Simulation summary

Within r2SCAN+rVV10, an isolated sheet of PdTa2S4Se2 in Cm (1 layer thick) (remark: doubtful: it includes the strain energy of another functional's geometry) is found to have a formation energy per atom of -0.9 eV atom⁻¹.

Copper at a substitutional site in Fe in Fm-3m (sublattice concentration 1/27) was studied in MS2 (remark: doubtful), where its D(E) averaged from about 0.4 eV below to about 0.4 eV above EF equals 1.474 states/eV per atom.

TiVCo2Si2 in Pmn21 was studied in MACE-MPA-0 (machine-learned potential), where its cell volume per atom equals 13 Å³/atom.

A gallium dopant on a zinc site in orthorhombic ZnSb in Pbca (6.25% Ga doping) was studied in LDA, where its calculated electronic gap between occupied and empty levels equals 0.000 eV.

the BaSn3 (0001) surface in P63/mmc (10.8 Å slab) was studied in r²SCAN (remark: doubtful: it includes the strain energy of another functional's geometry), where its surface formation energy equals 0.3 J m⁻².

Within PBE, an isolated sheet of orthorhombic TlI (number of layers: 4) is found to have a valence band maximum below the vacuum level of 4.9 eV. Measurements on TlI (Cmcm) find an ionisation energy of 5.6 eV (p-type).

Within PBE, In2Ga2As3P in Pm is found to have a cell volume per atom of 26 Å³/atom.

A neutral vacant oxygen site (next to 3 Sn) in Sn3SiO8 in R-3 (24-atom supercell) was studied in PBE0@PBE, where its calculated largest eigenvalue gap in the neighborhood of the Fermi level equals 2.430 eV and its calculated electronic gap between occupied and empty levels equals 2.430 eV.

Within PBEsol, a neutral vacant tungsten site in WMoO6 in P4mm (biaxially strained by -1.6% in the (001) plane, cell of 32 atoms) is found to have a mean outward relaxation of the nearest neighbours around the defect of 0.074 Å and a largest host-atom relaxation distance of 0.450 Å.

the t-Te (0001) surface (4.0 Å slab) was studied in PBE, where its WF equals 4.1 eV. In the lab, Te (P3121) shows a work function of 4.95 eV.

Within PBEsol, neutral silicon on the aluminum site in AlNbCSi in R3m (28-atom supercell) is found to have a mean outward relaxation of the nearest neighbours around the defect of -0.067 Å and a largest host-atom relaxation distance of 0.069 Å.

A neutral vacant magnesium site in MgCdSe2 in P3m1 (supercell size: 36 atoms, reference: pure elements) was studied in PET-OMat-S+D3(BJ) (machine-learned potential), where its formation energy E_f equals 4.5 eV.

Within LDA, Au2Hg6S3O in Pmm2 is found to have a cell volume per atom of 20 Å³/atom.

Within PBEsol, a neutral In vacancy in YSc2InN4 in P2/m (32-atom cell) is found to have a mean outward relaxation of the nearest neighbours around the defect of 0.124 Å and a largest host-atom relaxation distance of 0.135 Å.

Within PBEsol+D3(BJ), the (100) surface of RbAuS in Cmcm (9.9 Å film) is found to have a surface formation energy of 0.5 J m⁻².

The (001) surface of FeGa3 in P42/mnm (13.2 Å film) was studied in PBEsol (remark: doubtful: it includes the strain energy of another functional's geometry), where its surface formation energy equals 2.0 J m⁻².